First-principles data

With TASK, we obtain for CuGaS2 [Pna21] a calculated difference between the minimum direct gap and the fundamental gap with the TASK functional of 0.00 eV.

With r2SCAN meta-GGA, we obtain for ScY2K3S6 [C2/m] a high-frequency dielectric constant of 4.64, a frequency of the lowest-lying optic mode at the zone centre of 106 cm-1 and a top of the phonon spectrum at Γ with the LO–TO correction applied of 338 cm-1.

With r2SCAN meta-GGA, we obtain for NaSi3As [R3m] a shear modulus of 30 GPa and a Young's modulus (Y) of 76 GPa.

Calculations on Ga3CoNa4O8 [R-3m] with r²SCAN+rVV10 yield a bulk elastic modulus of 145 GPa.

Calculations on the (100) PdMg5Si surface [P4/mmm] with r2SCAN meta-GGA yield a vacuum work function of 3.44 eV.

Calculations on Tl2S [P63/mmc] with HSE06+D3 yield a net spin moment of 0.00 μB per atom.

With r²SCAN+rVV10, we obtain for Bi6TaO12 [R-3] a reflectance difference between polarizations at 633 nm of 1 points.

With r²SCAN+rVV10, we obtain for YLi3P2 [P-3m1] a ΔH_f of -1.16 eV per atom.

Calculations on Be2BPN4 [I-42m] with HSE06 hybrid DFT yield a mean atomic volume of 7.1 Å³ per atom.

With r2SCAN meta-GGA, we obtain for Sn2GeRuS4 [Cc] a net spin moment of 0.00 μB per atom.

With r²SCAN+U, we obtain for MoGaO3 [P63/mmc] a ΔH_f of -2.06 eV per atom.

Calculations on quartz-type AlAsO4 with r2SCAN meta-GGA yield a net spin moment of 0.00 μB per atom.

With r2SCAN meta-GGA, we obtain for YbYHf2Si8C3N11 [P1] (temperature: 300) a r2SCAN Boltzmann-transport lattice thermal conductivity κ_l along the best-conducting direction at 300 K of 2.60 W/(m K), an isotopically pure average lattice thermal conductivity at 300 K (r2SCAN, BTE) of 2.42 W/(m K), a Γ_4ph/Γ_total of heat-carrying phonons at 300 K (r2SCAN, BTE) of 7.3 %, a MFP below which phonons contribute 50% of κ_lat at 300 K (r²SCAN, BTE) of 3.3 nm, a κ_lat along the a axis at 300 K from the phonon Boltzmann equation in r2SCAN of 2.58 W/(m K) and a κ_L along b at 300 K (r2SCAN, phonon BTE) of 2.55 W/(m K).

Calculations on Al11O15N [P1] with r²SCANh yield a mean atomic volume of 9.1 Å³ per atom.

With Boltzmann equation in PET-MAD, on a structure that the potential relaxed and DFT didn't, we obtain for Be2Si5S12 [P-42m] (temperature: 300) an average phonon thermal conductivity at 300 K from Boltzmann transport with an ML potential of 6.34 W/(m K), a maximum directional lattice thermal conductivity κ_lat at T = 300 K (BTE with MLIP force constants) of 10.73 W/(m K), a lattice contribution to the thermal conductivity at 300 K, minimized over direction (Boltzmann equation, ML interatomic potential) of 4.14 W/(m K), a MLIP-based Boltzmann-transport lattice thermal conductivity anisotropy (highest/lowest direction) at 300 K of 2.59, a MLIP-BTE average κ_lat at 300 K with no isotope scattering of 6.45 W/(m K) and an average fractional linewidth Γ/ω at T = 300 K from the phonon BTE with an ML potential of 1.00 %.

With r²SCAN+U, we obtain for rhombohedral BiFeO3 [R3c] a calculated volume deformation potential a_V of the bandgap of 1.16 eV, a dE_g/dP of -10.8 meV per GPa, a calculated change in the minimum direct gap per unit volumetric strain of 1.56 eV and a magnetic moment increase Δμ/μ under 1% tensile volumetric strain of 0.17 %.

With r²SCAN+U, we obtain for V10SrO15 [Cmce] (remark: the magnetic order is undecided) a maximum local magnetic moment of 1.73 μ_B, a saturation magnetic polarisation J_s of 0.00 T and an energy of the lowest non-ferromagnetic order relative to the ferromagnetic state of -58 meV per magnetic atom.

Calculations on GaBe8Co [R3m] with DFT (PBEsol) yield a mean atomic volume of 8.7 Å³ per atom.

Calculations on Na4TeO5 [I4] with r2SCAN meta-GGA yield a mean atomic volume of 12.6 Å³ per atom. Experimentally, Na4TeO5 (P-1) has a volume of 11.88 Å³/atom (diffraction).

With r2SCAN meta-GGA, we obtain for Ni3P [Pnma] a density of 7.93 g/cm^3, a formation energy ΔE_cp relative to the most competing phases of 20 meV atom⁻¹, a cohesive energy per atom of 4.75 eV per atom and an electronic density of states at the Fermi level N(E_F) of 0.56 per eV per atom. Experimentally, Ni3P (Fe3P type, I-4) has a density of 7.7 g/cm³ (298 K).

Calculations on VLi2O3 [C2/m] with r²SCANh yield a mean atomic volume of 8.4 Å³ per atom.

With vdW-DF3-opt2, we obtain for SnPdSe [Pca21] a density of 7.96 g/cm^3, a formation energy ΔE_cp relative to the most competing phases of -42 meV atom⁻¹ and an electronic density of states at the Fermi level N(E_F) of 0.13 per eV per atom.

Calculations on Bi2Nb10O7 [I4/mmm] with r²SCAN, with independent particles yield an imaginary refractive index k of the film at 193 nm of 2.21, a 193 nm refractive index (RI) of the film of 1.69 and a film thickness required to reach an optical density of 3 at 193 nm of 49 nm.

Calculations on Hf6Se2S [P-3m1] with isotropic Eliashberg theory in r²SCAN yield a r2SCAN-based critical temperature within the isotropic Migdal–Eliashberg formalism of 0.0 K.

Calculations on Os4ThSb12 [Im-3] with r2SCAN meta-GGA yield a net spin moment of 0.00 μB per atom.

Calculations on TaHfBaKO6 [P4/nmm] with r2SCAN meta-GGA yield a calculated minimum direct band gap of 1.88 eV.

Calculations on TiMg3O4 [I4/mmm] with r²SCAN+U yield a maximum local magnetic moment of 1.31 μ_B, a saturation magnetic polarisation J_s of 0.00 T and an energy of the lowest non-ferromagnetic order relative to the ferromagnetic state of -18 meV per magnetic atom.

Calculations on ZnCdI4 [I41cd] (temperature: 300) with r²SCAN+rVV10 yield a r2SCAN Boltzmann-transport lattice thermal conductivity κ_l along the best-conducting direction at 300 K of 0.32 W/(m K), an isotopically pure average lattice thermal conductivity at 300 K (r2SCAN, BTE) of 0.29 W/(m K), a Γ_4ph/Γ_total of heat-carrying phonons at 300 K (r2SCAN, BTE) of 13.5 %, a MFP below which phonons contribute 50% of κ_lat at 300 K (r²SCAN, BTE) of 15.1 nm, a κ_lat along the a axis at 300 K from the phonon Boltzmann equation in r2SCAN of 0.28 W/(m K) and a κ_L along b at 300 K (r2SCAN, phonon BTE) of 0.28 W/(m K).

Calculations on Ga3YLa2O9 [P3c1] with r2SCAN meta-GGA (remark: without LO-TO splitting) yield a highest Γ-point phonon frequency of 721 cm-1.

Calculations on La2PbS4 [I-42d] with r2SCAN meta-GGA yield a ΔH_f of -1.97 eV per atom.

With r2SCAN meta-GGA, we obtain for Ti2NiO5 [C2/c] (remark: without LO-TO splitting) a highest Γ-point phonon frequency of 767 cm-1.

With vdW-DF-cx, we obtain for Sn2S3 [R-3m] a density of 4.88 g/cm^3, a formation energy ΔE_cp relative to the most competing phases of 49 meV atom⁻¹ and an electronic density of states at the Fermi level N(E_F) of 0.26 per eV per atom. Experiment gives Sn2S3 (ottemannite, Pnma) a density of 4.806 g/cm³ (calculated from X-ray cell).